First-principles data

1. orthorhombic SnSi4Ge5 [Imm2], -1% biaxial strain parallel to (001): r²SCAN calculated band gap 0.36 eV
2. cubic PtGeAs [F-43m]: LDA (VWN) calculated band gap 0.00 eV
3. orthorhombic GeO2 [Fddd]: GGA-PBEsol (remark: doubtful) calculated band gap 3.05 eV [lab value: GeO2 (rutile, P42/mnm): band gap 4.68 eV (10 K, optical absorption)]
4. orthorhombic GeSiO4 [Cmmm], under 3 GPa: r²SCAN calculated band gap 4.09 eV
5. defect chalcopyrite CdAl2S4 [I-4], +1% biaxial strain in the (110) plane: HSE06@PBE calculated band gap 3.94 eV [lab value: unstrained CdAl2S4 (I-4): band gap 3.82 eV (single crystal, 295 K, transmittance and reflectance)]
6. tetragonal RuWO5 [P4/nmm]: HSE calculated band gap 0.00 eV
7. chalcopyrite CdGeP2, uniaxially strained by +1.5% along [100], zero transverse strain: GGA-PBEsol calculated band gap 0.70 eV [lab value: unstrained CdGeP2 (chalcopyrite, I-42d): band gap 1.8 eV (298 K)]
8. tetragonal MnS [I-4m2]: LDA calculated band gap 0.23 eV
9. YGaSb2 [C2221]: r²SCAN calculated band gap 0.00 eV
10. ZnBi2S4, sheet: GGA-PBEsol calculated band gap 1.15 eV
11. rhombohedral NaSc2FeO6 [R-3]: PBE0 calculated band gap 3.54 eV
12. orthorhombic Ag5CoSn2 [Pmm2], under 2.5 GPa: BLYP calculated band gap 0.00 eV
13. orthorhombic ZrTaGe2 [Pmm2], -1.6% strain applied along the [010] axis: WC calculated band gap 0.00 eV
14. trigonal La2YLuO6 [P3m1], uniaxially strained by +1% along [0001], zero transverse strain: HSE06@PBE calculated band gap 6.00 eV
15. hexagonal InTe [P63/mmc], -0.75% strain applied along the [11-20] axis: PBE0 calculated band gap 1.40 eV [lab value: InTe (P63/mmc): band gap 2.1 eV (film, 1 layer, scanning tunnelling spectroscopy)]
16. monoclinic InAlPAs [Pm], uniaxially strained by +3% along [010], zero transverse strain: HSE06@PBE calculated band gap 1.53 eV
17. spinel ZnCr2S4 [Fd-3m]: GGA-PBE (remark: doubtful: the gap is so narrow that the bands may be crossed or inverted) calculated band gap 0.12 eV
18. orthorhombic Mo2Co3Ni3 [Pmmm]: r²SCAN calculated band gap 0.00 eV
19. tetragonal Ga4P3As [P-4m2], -2.4% biaxial strain parallel to (001), zero out-of-plane strain: HSE06@PBE calculated band gap 1.79 eV [lab value: GaP0.75As0.25 (alloy, F-43m): band gap 2.12 eV (300 K, indirect, single-crystal epitaxial film, optical measurement)]
20. In4Se3S [P3m1]: HSE06@PBE calculated band gap 0.99 eV
21. monoclinic ZnSn2GeO4 [Cm]: rev-vdW-DF2 calculated band gap 1.15 eV
22. rhombohedral HfZr2Nb2N5 [R3m], +0.8% biaxial strain parallel to (0001): revTPSS calculated band gap 0.00 eV
23. tetragonal Pb2HfTiO6 [I4mm]: WC calculated band gap 2.22 eV
24. Ge5Si7 [Cm]: HSE calculated band gap 1.09 eV